First-principles data

As measured, LiInS2 (Pna21) has a volume of 22.43 Å³/atom (diffraction). When trigonal lithium indium sulfide in P3̄m1, #164 is calculated with SevenNet-0 (machine-learned potential), the average volume per atom is 19.4 Å3/atom.
In the lab, unstrained TiO2 (P42/mnm) shows a volume of 10.39 Å³/atom (diffraction). We ran PBEsol on titania(B) (uniaxially strained by +0.5% along [001]) and found that its average volume per atom is 11.8 Å3/atom.